Calculated properties

Compound & Symmetry & System & Functional & Result & observed \\
\hline
Cd2MgZnSe4 & P2221 & - & PBE0@PBE & computed bandgap energy 2.9 eV & - \\
Pb3Ti2SnO9 & Cm & - & mBJ & harmonic average of the effective mass of holes over crystal directions 0.789 m0 & - \\
CaIn & Pm$\bar{3}$m & +2% uniaxial strain along [111] & DFT (PBE) & atomic volume 29 A^3/atom & - \\
B1 strontium monosulfide & - & at 3 GPa & r2SCAN meta-GGA & cell length a 5.944 Å; crystallographic density D$_{x}$ 3.785 g cm⁻³; average nearest-neighbor distance 2.972 Å; min. Sr–1NN distance 2.972 Å; maximum first-shell bond length around strontium 2.972 Å; relative volume variation -4.995 % & SrS (Fm-3m) at ambient pressure: a = 6.024 Å (powder, X-ray diffraction); SrS (cubic, Fm-3m) at ambient pressure: density = 3.67 g/cm³ (theoretical density) \\
GaY$_{2}$BSb$_{4}$ & Pm & - & DFT (PBEsol) & atomic volume 26 A^3/atom & - \\
Ga$_{7}$BP$_{8}$ & Pm & - & DFT (PBEsol) & electron effective mass 0.26 m0 & - \\
rhombohedral ferric fluoride & - & - & rSCAN & magnetic moment per atom 0.0 μB/atom & - \\
Cu$_{2}$In$_{3}$ & C2/m & at 7.5 GPa & DFT (PBEsol) & atomic volume 17 A^3/atom & - \\